Computed values

Zr3N2 (R-3m, #166); HISS; theoretical band gap Eg: 0.0 eV
CsCaSbCl6 (P312); HSE; theoretical band gap Eg: 4.4 eV
Co3Si (Fm-3m, #225); HSE; theoretical band gap Eg: 0.0 eV [observed: Co3Si (phase not stated): band gap = 0 eV (metallic, no gap)]
MgLu2O4 (Cmce, #64), with the lattice vectors of MgLa2O4; DD-PBE0; theoretical band gap Eg: 5.1 eV
AgGa3As2Se2 (P-4m2, #115); HSE; theoretical band gap Eg: 1.0 eV
rock-salt ZnO (Fm-3m); LDA; theoretical band gap Eg: 1.1 eV [observed: ZnO (phase not stated): band gap = 3.2 eV (near room temperature)]
full-Heusler MnCo2Ge, biaxially strained by -3% in the (001) plane; HSE; theoretical band gap Eg: 0.0 eV [observed: unstrained MnCo2Ge (L21 Heusler, Fm-3m): band gap = 0 eV (metallic, no gap)]
TiPdGe (P-62m, #189); HISS; theoretical band gap Eg: 0.0 eV
Cd2Hg4STe5 (P3m1), +1% uniaxial strain along [1-100]; SOGGA; theoretical band gap Eg: 0.0 eV
Mg4AuIn (I422, #97); GGA-PBEsol; theoretical band gap Eg: 0.0 eV
Y2Sc2As3S (Cmmm, #65); BEEF-vdW; theoretical band gap Eg: 0.0 eV
OsAlO4 (P21/c, #14); HSEsol (remark: doubtful); theoretical band gap Eg: 0.6 eV
InSbSe3 (Cmc21, #36); GW (G0W0 from HSE06); theoretical band gap Eg: 0.8 eV [observed: InSbSe3 (Pnma): band gap = 0.92 eV (optical measurement)]
ordered Cd0.6Zn0.4Se0.8Te0.2 (Imm2, #44); PBEsol0; theoretical band gap Eg: 1.8 eV
Cu2HgSnS4 (I-42m), +1.5% biaxial strain in the (001) plane; GGA-PBEsol; theoretical band gap Eg: 0.0 eV [observed: unstrained Cu2HgSnS4 (I-42m): optical gap = 0.9 eV (at an unstated temperature)]
YMoN3 (Ama2, #40); WC; theoretical band gap Eg: 1.0 eV